DFT results

PBEsol gives magnesium boron nitride (Mg₃BN₃) [No. 176] (at p = 6 GPa) (remark: without LO-TO splitting) a highest optical phonon frequency at Γ of 1043 cm⁻¹.
PBEsol predicts that AlInScMg [No. 47] (remark: without LO-TO splitting) has a highest optical phonon frequency at Γ of 287 cm⁻¹.
CHGNet 0.3.0 (machine-learned potential) predicts that AlB2-type TiB2 [P6/mmm] (-0.75% uniaxial strain along [11-20]) (remark: without LO-TO splitting) has a highest optical phonon frequency at Γ of 725 cm⁻¹.
PBEsol predicts that Cu2ZnSiSe2Te2 [Fmm2] (remark: without LO-TO splitting) has a highest optical phonon frequency at Γ of 367 cm⁻¹.
HSE06 gives ordered Be₂Zr₀.₅Ti₀.₅ [No. 71] ((001) biaxial strain, ε = +0.5%) (remark: without LO-TO splitting) a highest optical phonon frequency at Γ of 626 cm⁻¹.
PBEsol gives Al₆PdSc₂ [No. 164] (remark: without LO-TO splitting) a highest optical phonon frequency at Γ of 381 cm⁻¹.
PBEsol predicts that Fr2MoCuI6 [Fm-3m] (at 1.5 GPa) (remark: not the ground state; without LO-TO splitting) has a highest optical phonon frequency at Γ of 180 cm⁻¹.
PET-OMAD-S (machine-learned potential) gives magnesium ditelluride (MgTe₂) [No. 58] (remark: without LO-TO splitting) a highest optical phonon frequency at Γ of 237 cm⁻¹.
r2SCAN predicts that SnLiRbCl₆ [No. 149] ((0001) biaxial strain, ε = +0.8%) (remark: without LO-TO splitting) has a highest optical phonon frequency at Γ of 317 cm⁻¹.
PET-OMat-S (machine-learned potential) gives Sn₃Pb₅Se₈ [No. 166] (remark: without LO-TO splitting) a highest optical phonon frequency at Γ of 145 cm⁻¹.
PBEsol gives PdPtH6 [R-3] (-0.8% biaxial strain in the (10-10) plane) (remark: without LO-TO splitting) a highest optical phonon frequency at Γ of 1982 cm⁻¹.
PBEsol gives AgCrTe₄ [No. 10] (remark: not the ground state; without LO-TO splitting) a highest optical phonon frequency at Γ of 246 cm⁻¹.
PET-OMAD-S (machine-learned potential) predicts that GaInCu₂O₄ [No. 10] (remark: without LO-TO splitting) has a highest optical phonon frequency at Γ of 674 cm⁻¹.
r²SCAN+D3(BJ) gives Sr2IrNi [R3m] (remark: without LO-TO splitting) a highest optical phonon frequency at Γ of 182 cm⁻¹.
PBEsol gives FeRhCoSi [F-43m] (remark: without LO-TO splitting) a highest optical phonon frequency at Γ of 292 cm⁻¹.
rVV10 gives Sn3S2Se4 [Cm] (+1.5% biaxial strain in the (001) plane) (remark: without LO-TO splitting) a highest optical phonon frequency at Γ of 271 cm⁻¹.
r2SCAN gives Sn₂Cu₂Co [No. 187] (remark: without LO-TO splitting) a highest optical phonon frequency at Γ of 263 cm⁻¹.
PET-OMAD-S+D3(BJ) (machine-learned potential) predicts that Hg₃Mg₃S₄Se₂ [No. 156] (at the lattice parameters of Cd₃Hg₃S₄Se₂) (remark: without LO-TO splitting) has a highest optical phonon frequency at Γ of 354 cm⁻¹.
HSE06 gives Na₂AsF₅ [No. 107] (remark: without LO-TO splitting) a highest optical phonon frequency at Γ of 660 cm⁻¹.
PBEsol predicts that Rh₄Pt₃Ir [No. 166] (at p = 1.5 GPa) (remark: without LO-TO splitting) has a highest optical phonon frequency at Γ of 240 cm⁻¹.
MACE-MPA-0 (machine-learned potential) gives Cu₂Ca₂AsSb [No. 187] ((101̄0) biaxial strain, ε = +1.2%) (remark: without LO-TO splitting) a highest optical phonon frequency at Γ of 214 cm⁻¹.
r2SCAN predicts that CuIrScMg [No. 216] (remark: without LO-TO splitting) has a highest optical phonon frequency at Γ of 301 cm⁻¹.
PBEsol gives B3 beryllium telluride (remark: without LO-TO splitting) a highest optical phonon frequency at Γ of 472 cm⁻¹. Measurements on BeTe (F-43m) find a highest zone-centre phonon of 461 cm⁻¹ (film, Raman scattering).
PET-MAD-S 1.6 (machine-learned potential) predicts that BaCa3Ge8 [R32] (-4.5% uniaxial strain along [0001]) (remark: without LO-TO splitting) has a highest optical phonon frequency at Γ of 246 cm⁻¹.